Simulation summary

Formula & Symmetry & System & Theory & Remark & Result & lab value \\
\hline
monoclinic Al$_2$In$_2$PAs$_3$ & #6 & - & RPBE & - & theoretical smallest valence-to-conduction band gap at the same k-point 1.066 eV & - \\
trigonal ordered Cd$_{0.5}$Zn$_{0.5}$Se & #164 & in the CdZnTe$_2$ lattice & optB88-vdW & - & theoretical smallest valence-to-conduction band gap at the same k-point 1.231 eV & unstrained Cd0.5Zn0.5Se (alloy, F-43m): band gap 2.1 eV (experimental value quoted from Adachi's 2009 compilation) \\
rhombohedral GaAsP$_2$Se$_6$ & #146 & - & vdW-DF-cx & - & m$_e$* 0.25 m_e & - \\
hexagonal NaRb$_5$Se$_3$ & #189 & - & DFT (PBE) & - & unit-cell parameter a 9.362 Å; c-axis lattice parameter 5.059 Å; D$_{calc}$ 2.971 g cm⁻³; nearest-neighbor distance averaged over all atoms 3.186 Å & - \\
orthorhombic MnTiO$_4$ & #65 & - & SevenNet-l3i5 (machine-learned potential) & - & bulk modulus K 216 GPa & - \\
trigonal Zr$_2$HfCN$_2$ & #156 & - & DFT (PBEsol) & - & heat of formation -1.67 eV atom⁻¹ & - \\
delafossite CuRhO2 & R-3m & +1.5% biaxial strain in the (0001) plane & DFT (PBEsol) & - & energy difference ΔE with respect to the unstrained lattice 3.096 meV atom⁻¹; avg. in-plane stress (+ = tension) 3.107 GPa & - \\
orthorhombic TiGeO$_4$ & #65 & +1% (010) biaxial strain, out-of-plane dimension fixed & DFT (PBEsol) & - & lowest zone-center optical phonon frequency (negative if imaginary) 30.57 cm^-1 & - \\
cubic MnCuSb & #216 & - & PET-OMat-S (machine-learned potential) & not the ground state & lowest zone-center optical phonon frequency (negative if imaginary) 132.7 cm^-1 & - \\
rhombohedral AgYOTe & #160 & - & DFT (r2SCAN) & doubtful & D(E) averaged from about 0.2 eV below to about 0.2 eV above E$_F$ 0.174 states/eV per atom & - \\
ZrTi2Cr2N5 & R3m & +3% uniaxial strain along [0001], other dimensions held & DFT (PBE) & - & magnetic moment 0.46 Bohr magnetons per atom & - \\
rhombohedral TlMo$_6$S$_8$ & #148 & - & DFT (PBE) & - & D(E) averaged from about 0.4 eV below to about 0.4 eV above E$_F$ 0.598 states/eV per atom & - \\
rhombohedral NbTaTi$_2$N$_4$ & #160 & (0001) plane strained biaxially by +1.6% & LAK & - & D(E) averaged from about 0.2 eV below to about 0.2 eV above E$_F$ 0.427 states/eV per atom & - \\
YAl3 & Fm-3m & - & rev-vdW-DF2 & doubtful & mean Fermi speed 7.515 10⁵ m/s & - \\
cubic TiBaO$_3$ & #221 & +1.8% [110]/[001] shear strain & DFT (LDA) & - & nearest-neighbor distance averaged over all atoms 2.133 Å; shortest O–X distance (X in the first shell) 1.973 Å; first-shell O bond distance (max.) 1.973 Å & - \\
spinel MgRh2O4 & Fd-3m & - & DFT (PBEsol) & - & unit-cell parameter a 8.524 Å; D$_{calc}$ 6.309 g cm⁻³; nearest-neighbor distance averaged over all atoms 2.016 Å; shortest O–X distance (X in the first shell) 2.006 Å; first-shell O bond distance (max.) 2.043 Å & a = 8.53 Å (powder) \\
monoclinic Ta$_3$ZrSi$_4$ & #6 & - & PET-MAD-S 1.6 (machine-learned potential) & - & lowest zone-center optical phonon frequency (negative if imaginary) 112.8 cm^-1 & - \\
wurtzite MgO & - & - & DFT (PBE) & without LO-TO splitting & highest Γ-point phonon frequency 522 cm^-1 & MgO (rocksalt, Fm-3m): highest zone-centre phonon 401 cm⁻¹ (powder, IR absorption) \\
orthorhombic Ge$_2$SiC & #25 & - & DFT (PBE) & - & unit-cell parameter a 3.230 Å; lattice constant b 3.793 Å; c-axis lattice parameter 5.335 Å; D$_{calc}$ 4.710 g cm⁻³; nearest-neighbor distance averaged over all atoms 2.083 Å & - \\
Ca3Pb & Pm-3m & +0.8% uniaxial strain along [001] & DFT (PBE) & - & cell volume per atom 32.9 Å³/atom & - \\
tetragonal Al$_4$Pt & #87 & - & DFT (PBEsol) & - & theoretical VBM–CBM gap 0.00 eV & - \\
C15 Laves phase BaPd2 & Fd-3m & +1.6% biaxial strain in the (001) plane & DFT (PBEsol) & - & energy difference ΔE with respect to the unstrained lattice 2.847 meV atom⁻¹; avg. in-plane stress (+ = tension) 1.494 GPa & - \\
HfNbSi2 & Pmc21 & - & DFT (PBE) & - & D(E) averaged from about 0.2 eV below to about 0.2 eV above E$_F$ 0.472 states/eV per atom & - \\
orthorhombic AgInO & #67 & - & DFT (PBEsol) & - & heat of formation -0.29 eV atom⁻¹ & - \\